Simulation summary

We ran r2SCAN on TiHfB4 (#71) and found that its calculated energy band gap is 0.0 eV.
We ran r2SCAN on Ru2Zr (#194) and found that its ΔHf is -0.4 eV per atom.
We ran r2SCAN on O'3-NiNaO2 and found that its density is 4.83 g/cm3, its energy relative to competing phases is -24 meV per atom and its cohesive energy (E_coh) is 4.26 eV per atom. As measured, it has a density of 4.72 g/cm³ (monoclinic low-temperature form).
When CsPdTe (Pnma) is calculated with PBEsol, the B0 is 20 GPa.
We ran phonons at Γ and the response to a field (r2SCAN+rVV10) on As2Te3 (#14) (temperature: 300, bands: hse06, carriers: holes, doping: 19) and found that its static dielectric constant εs (AMSET input) is 18.1 and its ħω_po is 12 meV.
When CsPbP (P63mc) is calculated with r2SCAN+rVV10, the calculated energy band gap is 0.8 eV.
We ran HSE06 on NbSI2 (#5) and found that its calculated minimum vertical gap between the valence and conduction bands is 1.36 eV.
When RhSbO4 (#109) (temperature: 300, mass of: Rh, mass: 45.3) is calculated with Boltzmann equation in the hybrid HSE06, with Rh's mass set to 45.3, the HSE06 Boltzmann-transport mean phonon thermal conductivity at 300 K with mass substitution on one element is 36.27 W/(m·K), the lattice thermal conductivity along the most conductive direction at 300 K from the Boltzmann transport equation (HSE06, atomic mass of one element changed) is 44.18 W/(m·K), the phonon thermal conductivity κph in the lowest-κ direction at 300 K, from the Boltzmann equation with the HSE06 hybrid functional and a modified mass for one element is 32.32 W/(m·K), the lattice thermal conductivity anisotropy ratio κ_max/κ_min at 300 K (BTE, HSE06, one element's mass changed) is 1.37, the average κL without isotope scattering at 300 K (HSE06 BTE, one element's mass modified) is 36.60 W/(m·K) and the mean relative phonon linewidth at 300 K (BTE, HSE06, one element's mass changed) is 0.56 %.
When TiAl2O5 (#62) is calculated with r2SCAN, harmonic, the max. phonon freq. (r2SCAN) is 989 cm⁻¹, the r2SCAN ω_min at q-points doubling the primitive cell (< 0 if imaginary) is 76 cm⁻¹ and the ratio of upper to lower edge energy of the lowest-energy phonon gap with the r2SCAN meta-GGA (taken as 1 if gapless) is 1.
We ran r2SCAN on the Ti2CsSbO6 (0001) surface (#146) and found that its surface energy is 0.2 J/m2.
When Sc3AsSe2 (#166) (spin-orbit: if heavy) is calculated with r2SCAN, the electrical resistivity of a square nanowire 8 nm wide at 300 K (r2SCAN, with any SOC correction) is 45.0 μΩ cm.
When VTaTi2C4 (#194) is calculated with r2SCAN, the density is 7.75 g/cm3, the cohesive energy (E_coh) is 7.38 eV per atom and the density of states at the Fermi energy is 0.095 per eV per atom.
When InCu2BS4 (#82) is calculated with HSE06, the ΔHf is -0.5 eV per atom.
We ran PBEsol+U on TiMn2O6 (#12) and found that its clamped-ion dielectric permittivity ε(∞) is 8.38, its frequency of the lowest-lying optic mode at the zone centre is 108 cm⁻¹, its highest zone-centre vibrational frequency including the LO shift is 783 cm⁻¹, its lowest IR-active phonon frequency is 108 cm⁻¹ and its static birefringence Δn(0) is 4.95.
We ran r2SCAN on V13O16 (#8) and found that its density is 5.29 g/cm3 and its cohesive energy (E_coh) is 6.05 eV per atom.
When HfOBr2 (#71) is calculated with r2SCAN, the ΔHf is -2.3 eV per atom.
When Li2AgCu3O6 (C2/m) is calculated with r2SCAN+U, the volume per atom is 10 A^3/atom.
When stannite Cu2CdGeSe4 (I-42m) is calculated with r2SCAN, the net spin moment is 0.0 μ_B/atom.
We ran r2SCAN on Pd3H2 (#167) and found that its ΔHf is -0.1 eV per atom.
We ran PBEsol on Zn2LiGeO4 (#121) and found that its logarithmic average phonon frequency ω_log is 27.5 meV, its London magnetic penetration depth of the defect-free crystal is 79 nm, its clean-limit coherence length is 51 nm, its superconducting gap variation over the Fermi surface is 22 % and its product λ⟨ω²⟩ of EPC constant and mean square phonon frequency is 733 meV².
When WK12O6 (#229) is calculated with r2SCAN, the 633 nm reflectivity contrast between light polarizations is 0 points, the ⟨ε2^inter⟩ (λ = 800–2500 nm) is 6.7, the ⟨σ_abs⟩/V over the 700–1350 nm band for a small sphere in H₂O is 30.3 μm² per μm³ and the ⟨σ_abs⟩/V over the 400–700 nm band for a small sphere in H₂O is 14.6 μm² per μm³.
When Hf4C2NCl2 (P-3m1) is calculated with r2SCAN+D4, the density is 10.03 g/cm3, the energy relative to competing phases is 40 meV per atom and the density of states at the Fermi energy is 0.27 per eV per atom.
When AuLa2Si3 (#187) is calculated with r2SCAN, the net spin moment is 0.0 μ_B/atom.
We ran r2SCAN on GaHf (#123) and found that its volume per atom is 18 A^3/atom. In the lab, GaHf (Pbcm) shows a volume of 18.35 Å³/atom (diffraction).
When ZrAt2 (#194) is calculated with HSE06+D3, the net spin moment is 0.0 μ_B/atom.
When the MgLi4Te3 (10-17) surface (#166) is calculated with r2SCAN+rVV10, the surface energy is 0.4 J/m2.
When Al2Ti2SiO9 (Cc) (temperature: 300) is calculated with Boltzmann equation in PET-MAD, on a structure that the potential relaxed and DFT didn't, the four-phonon scattering rate normalized to the total rate for heat-carrying phonons at 300 K (BTE with MLP force constants) is 3.4 %, the Λ at κ_cum/κL = 0.5 (MLP-based phonon BTE, 300 K) is 21.0 nm, the κph(300 K) along a from Boltzmann transport with a machine-learned force field is 6.29 W/(m·K), the MLIP-BTE κl ∥ b at 300 K is 6.33 W/(m·K) and the κL along c at 300 K (MLIP-BTE) is 5.67 W/(m·K).
When LiSr2AlC4N8 (#121) is calculated with r2SCANh, the volume per atom is 13 A^3/atom.
When Mn4KGeAs2 (#123) (double counting: fixed, bands: r2scan, kelvin: 600) is calculated with r2SCAN+DMFT at 600 K with a fixed double counting, paramagnetic, with an assumed rate for phonons, the DMFT-calculated specific electrical resistance at 600 K is 512 μΩ cm and the paramagnetic DMFT Seebeck coefficient at 600 K is 4 μV K⁻¹.
When PdCs2Se16 (#117) is calculated with r2SCAN+rVV10, the ΔHf is -0.3 eV per atom.
When GaCaSiAs3 (#9) is calculated with r2SCAN+rVV10, the shear modulus of elasticity is 22 GPa and the E-modulus is 58 GPa.
When Ca4NdO5 (I4/m) is calculated with r2SCAN, for the best-conducting or the mean polarisation, the interband onset energy (interband ε₂ = 1, best-conducting or average polarisation) is 5.16 eV and the ħω_p of the lowest plasmon (most conductive polarisation or polarisation average) is 2.05 eV.